{"formula": "copper(II) hexafluorozirconate", "sg": "I4/mmm", "xc": "PBE", "volume [Å³/atom]": 17.0}
{"formula": "Sc3BeC", "sg": "Pm-3m", "xc": "r²SCAN", "shear modulus [GPa]": 73, "Young's modulus [GPa]": 176}
{"formula": "Y2MgS3F2", "sg": "I4/mmm", "xc": "r²SCAN", "volume [Å³/atom]": 17.0}
{"formula": "barium titanate", "sg": "P21/c", "xc": "r²SCAN", "volume [Å³/atom]": 13.0, "observed": "BaTiO3 (R3m): volume = 12.84 Å³/atom (diffraction)"}
{"formula": "BaCo4SnO7", "sg": "I-4", "xc": "r2SCAN+U", "density [g/cm³]": 5.98, "energy above competing phases [meV/atom]": 14}
{"formula": "beta-sodium manganese dioxide", "xc": "r2SCAN+rVV10", "formation energy [eV/atom]": -2.11}
{"formula": "HoPd2Ge", "sg": "Pnma", "xc": "PBE", "shear modulus [GPa]": 43.8, "Young's modulus [GPa]": 117}
{"formula": "Cs4Na2O", "sg": "I4/mmm", "xc": "PBE", "density [g/cm³]": 2.35, "energy above competing phases [meV/atom]": 128, "cohesive energy [eV/atom]": 1.55}